Ga₆P₃As₂Sb [Pm], v_As[0] defect (site 2 of 2), cell size N_atoms = 24
functional: HSE06
remark: doubtful
total spin moment ms of the cell: 0.000 μ_B
highest spin magnetic moment among all atomic sites: 0.000 μ_B

Ti5Sn [Cmmm], (100) surface, 8.0 Å film
functional: PBEsol
D(E) averaged from about 0.2 eV below to about 0.2 eV above EF: 1.410 states/eV per atom

MnIr5 [P2/m]
functional: PBEsol
a-axis lattice constant: 4.638 Å
b-axis length: 2.691 Å
unit-cell edge length c: 6.553 Å
density: 20.63 g/cm3
average nearest-neighbour interatomic distance: 2.640 Å
angle β between the conventional lattice vectors a and c: 90.28 °

CsRbCdNiF₆ [F-43m]
functional: LDA+U
remark: not the ground state
magnetic moment: 0.2 Bohr magnetons per atom

Rb₂Li₄Br₅Cl [C2]
functional: PET-OMAD-S+D3(BJ) (machine-learned potential)
atomic volume: 24 Å^3/atom

YScIr [P-62m], (10-10) surface, 6.1 Å film
functional: r²SCAN+SOC
E_surf: 1.3 J m⁻²

ZrTiSi₄ [Pmma], (110) surface, film thickness 7.6 Å
functional: TM
remark: doubtful: it includes the strain energy of another functional's geometry
E_surf: 2.0 J m⁻²

ZrWO₄ [I4₁/amd]
functional: PET-OMAD-S (machine-learned potential)
elastic modulus C44: 108.9 GPa
ν (Hill average): 0.309
longitudinal sound velocity vl (polycrystalline): 7.153 km/s
S-wave velocity of the polycrystalline material: 3.762 km/s
elastic-constant Debye temperature TD: 575.9 K

Si4C3Ge [Pmn21], neutral Si vacancy (next to 3 C and 1 Ge), 32-atom cell, from the pure elements
functional: PET-OMat-S (machine-learned potential)
formation energy: 0.8 eV

NiPtSn [P21/m]
functional: PET-OMat-S (machine-learned potential)
atomic volume: 17 Å^3/atom

cesium tribromocuprate(II) [I4/mmm], v_Br[0] defect (site 2 of 2), cell size N_atoms = 30
functional: HSE06
computed width of the largest electronic gap close to EF: 1.938 eV
computed gap between the highest occupied and lowest unoccupied levels: 0.294 eV
total spin moment ms of the cell: 1 μ_B
highest spin magnetic moment among all atomic sites: 0.503 μ_B
measured: undoped CsCuBr3 (orthorhombic, face-sharing octahedral dimers, C2221): band gap 1.8 eV (powder, 300 K, diffuse reflectance UV-Vis)

Pb7Se3Te4 [Cm], neutral Te-on-Pb antisite (site 7 of 7), 42-atom cell, from the pure elements
functional: MACE-MPA-0 (machine-learned potential)
formation energy: 1.5 eV

LaCoC [P4₂/mmc], Hᵢ[0] defect, cell size N_atoms = 24
functional: r2SCAN
D(E) averaged from about 0.4 eV below to about 0.4 eV above EF: 0.593 states/eV per atom

2H-tantalum(IV) selenide, Gd_Ta defect, substitution level 1/8
functional: rVV10
a-axis lattice constant: 3.565 Å
unit-cell edge length c: 13.03 Å
doped-site bond distance d_avg, averaged over the 6 nearest neighbours: 2.805 Å
lattice volume change on a per-atom basis: 3.482 %

WRuB4 [P-6m2], Hf substituting for W, 1 in 4
functional: SCAN
D(E) averaged from about 0.4 eV below to about 0.4 eV above EF: 0.312 states/eV per atom

Zr2Sn2S7Se [Pm], neutral S vacancy (site 5 of 5), 24-atom cell
functional: rVV10
computed width of the largest electronic gap close to EF: 0.570 eV
computed gap between the highest occupied and lowest unoccupied levels: 0.570 eV

Ti₂WCo [P4/mmm], v_Co[0] defect, cell size N_atoms = 32
functional: PBEsol+DMFT
largest screened d-shell local moment in the paramagnetic phase: 0.238 μ_B
instantaneous d-shell moment (maximum over sites): 1.609 μ_B

IrRhGe₄ [I4₁/amd], (110) surface, film thickness 8.3 Å
functional: r2SCAN
computed band gap: 0.0 eV

Ga3Al5As4Sb4 [R3m], Bi substituting for Sb (site 4 of 4), 1 in 12
functional: HISS
computed width of the largest electronic gap close to EF: 0.810 eV
computed gap between the highest occupied and lowest unoccupied levels: 0.810 eV

ZnAl3 [C2/m], (010) surface, 7.0 Å film
functional: PBEsol
D(E) averaged from about 0.2 eV below to about 0.2 eV above EF: 0.411 states/eV per atom

Y₂Pt₉Sb [P4/mmm], Bi_Sb defect, substitution level 1/4
functional: SevenNet-0 (machine-learned potential)
substitutional energy: 0.7 eV

La2Zr2O7 [Fd-3m]
functional: PBEsol+SOC
computed width of the largest electronic gap close to EF: 3.851 eV
computed gap between the highest occupied and lowest unoccupied levels: 3.851 eV

In₃Al₄As₅Sb₂ [Cm], Pb_In defect (site 2 of 3), substitution level 1/9
functional: SCAN
remark: doubtful: it includes the strain energy of another functional's geometry
substitutional energy: 1.5 eV

RuPt₂CuAl₂ [P-4m2], Cuᵢ[0] defect, vs. pure elements, 24 atoms/cell
functional: vdW-DF2
remark: doubtful: it includes the strain energy of another functional's geometry
formation energy: 0.0 eV